1. AlNb [No. 123]: GGA-PBEsol formation energy -0.3 eV/atom
2. GaZn3 [No. 71], +2% biaxial strain in the (001) plane: GGA-PBE longest distance from Ga to its first shell of neighbours 2.893 Å, strain normal to the (001) plane -2.661 %
3. CuO6ScSn2 [No. 146]: GGA-PBE density 5.856 g/cm³, mean distance to the nearest neighbour 2.061 Å, lattice constant a 5.411 Å, lattice constant c 14.83 Å, mean distance from the Sc site to its 6 nearest neighbours 2.171 Å
4. NbAg2 [P6422], at 4.5 GPa: optB88-vdW density of states within about 0.2 eV of the Fermi level 0.766 states/eV per atom
5. ZrVN2 [Pmmn]: PET-OMat-S (machine-learned potential) (remark: without LO-TO splitting) highest zone-center phonon frequency 641 cm-1
6. GeSb2Te4, two-dimensional crystal, +1% uniaxial strain along a shortest lattice vector: HSE06 calculated smallest direct gap 0.672 eV
7. O3Y2 [No. 191]: GGA-PBE lowest optical phonon at the zone centre (negative if imaginary) 122.2 cm⁻¹, mean electronic relative permittivity 3.482; vs lab value: O3Y2 (Ia-3): electronic permittivity = 3.7 (square of refractive index)
8. FMoSb [No. 187]: rVV10 net magnetic moment 0.3 μB/atom
9. CoFe5 [No. 164], -0.8% biaxial strain in the (0001) plane: EAM (force field) energy relative to the unstrained cell 1.283 meV/atom, mean in-plane stress, positive in tension -2.271 GPa
10. N4TaTi2W [No. 156], +0.8% uniaxial strain along [0001]: GGA-PBEsol lattice constant a 2.872 Å, lattice constant c 22.32 Å, density 10.76 g/cm³, mean distance to the nearest neighbour 2.157 Å, shortest distance from Ta to its first shell of neighbours 2.201 Å, longest distance from Ta to its first shell of neighbours 2.226 Å
11. Mo2NiSi4Ti [No. 6], -1% uniaxial strain along [100]: rev-vdW-DF2 density of states within about 0.2 eV of the Fermi level 0.494 states/eV per atom
12. Cd2HgMgS4 [No. 8]: GGA-PBEsol hole mass (harmonic mean over directions) 0.317 m_e
13. IrMo [No. 221]: RPBE density of states within about 0.2 eV of the Fermi level 2.018 states/eV per atom, mean Fermi velocity 3.833 10⁵ m/s, energy relative to the P-3m1 structure 217.0 meV/atom
14. α-GaN: GGA-PBE calculated smallest direct gap 1.964 eV; vs lab value: band gap = 3.39 eV (2H, 300 K)
15. F4Pb [No. 139]: r2SCAN+D3(BJ) volume 14 Å³/atom; vs lab value: volume = 14.48 Å³/atom (diffraction)
16. TiNb2TaC4 [P2/m], +1.2% biaxial strain in the (100) plane: PET-OMat-S (machine-learned potential) volume 11 Å³/atom
17. Ga2LaO6Y [No. 123]: rSCAN mean electron effective mass 0.58 m_e
18. NbO6Sr2Ti [No. 123], -2.4% biaxial strain in the (110) plane: GGA-PBEsol density of states within about 0.2 eV of the Fermi level 0.183 states/eV per atom, energy relative to the unstrained cell 16.67 meV/atom, mean in-plane stress, positive in tension -9.104 GPa
19. AgCu3O2 [No. 64], -1% uniaxial strain along [100]: PBEsol0 calculated smallest direct gap 2.538 eV
20. monoclinic InSe: LDA shear modulus (Hill average) 18.14 GPa, Young's modulus (Hill average) 46.13 GPa
21. Mg3CdTe4 [P-43m], +3.38% shear strain between [001] and [110]: GGA-PBE energy relative to the unstrained cell 2.185 meV/atom, shear stress 0.596 GPa
22. ordered LiCl0.8Br0.2 [No. 166]: BLYP mean electron effective mass 0.47 m_e
23. Sc2Ge2Te5 [P-3m1], +2% uniaxial strain along [1-100]: rev-vdW-DF2 calculated band gap 0.7 eV
24. ordered WS0.5Se1.5 [No. 12]: r2SCAN+D3(BJ) volume 20 Å³/atom